Q: What does DFT-LDA give for Fe substituting for Ru (site 3 of 3) in Ru5NiAl6 (P4/mmm) (1 in 20) (remark: doubtful)?
A: The total magnetization of the cell is 1.889 μ_B.

Task: estimate the PBEsol+DMFT result for niobium-site bismuth (site 1 of 2) in trigonal Nb2WMoSe8 (P3m1, #156) (1 out of 8).
Answer: maximum long-time d-shell magnetic moment in the paramagnetic phase 0.258 μ_B and instantaneous d-shell moment (maximum over sites) 1.774 μ_B

Q: What does WC give for an atomically thin sheet of Ag2RuBr6?
A: The largest local spin magnetic moment μ_spin is 1.015 μ_B.

Task: estimate the SOGGA11 result for a neutral copper vacancy in tetragonal Zr3NbCu2 (P4/mmm, #123) (24-atom supercell, elemental reference states) (remark: doubtful: it includes the strain energy of another functional's geometry).
Answer: formation energy E_f 1.0 eV

Task: estimate the DFT-LDA result for orthorhombic Ge5Si9C2 (Pmm2, #25).
Answer: electronic density of states near the Fermi level (within about 0.4 eV) 0.057 states/eV per atom

Task: estimate the HSE06 hybrid DFT result for a neutral Zn-on-Hg antisite (next to 3 Se and 1 Te) in Hg2Zn4SeTe5 (P3m1) (48-atom cell).
Answer: theoretical width of the largest electronic gap close to E_F 0.631 eV and theoretical HOMO-LUMO gap 0.631 eV

Task: estimate the r2SCAN+D3(BJ)-ATM result for cubic Ba2CaRuO6 (Fm-3m, #225) (remark: not the ground state).
Answer: electronic density of states near the Fermi level (within about 0.4 eV) 0.334 states/eV per atom, spin polarization near the Fermi level 97.37 % and largest local spin magnetic moment μ_spin 1.199 μ_B

Task: estimate the DFT (PBEsol) result for a (0 0 1)-oriented surface of tetragonal GdRu4Sn6 (I-42m, #121) (film 9.8 angstroms in thickness).
Answer: average nearest-neighbor distance 2.651 Å, height difference between the highest and lowest nuclei in the film 8.858 Å and shortest interatomic distance d_min 2.570 Å

Task: estimate the r2SCAN meta-GGA result for a neutral boron interstitial defect in tetragonal Nb3Pd2 (I4/mmm, #139) (25-atom supercell, Pd-rich conditions).
Answer: formation energy E_f 0.6 eV

Task: estimate the HSE06 hybrid DFT result for a (1 0 0)-oriented surface of tetragonal LiRaAgAs2 (I-4m2, #119) (film 6.9 angstroms in thickness).
Answer: electronic density of states near the Fermi level (within about 0.2 eV) 0.171 states/eV per atom

Task: estimate the r2SCAN+D3(BJ) result for Mo substituting for Ta in 2H-TaS2 (P63/mmc) (1 in 8) (remark: doubtful: the cells may differ in a second way, such as a distortion that only some of them made, so their differences needn't come from the stated change).
Answer: electronic density of states near the Fermi level (within about 0.4 eV) 0.556 states/eV per atom

Task: estimate the DFT (PBEsol) result for orthorhombic InS (Pnnm, #58).
Answer: unit-cell edge length a 4.387 Å, unit cell dimension b 10.67 Å, lattice parameter c 3.949 Å, theoretical density 5.276 g cm⁻³, average nearest-neighbor distance 2.516 Å and average distance between In and its 4 nearest neighbours 2.609 Å
In experiments on InS (Pnnm), a = 4.451, b = 10.65, c = 3.946 Å (orthorhombic, single crystal, 275 K, single-crystal X-ray diffraction, on the paper's own axes) and the density is 5.18 g/cm³.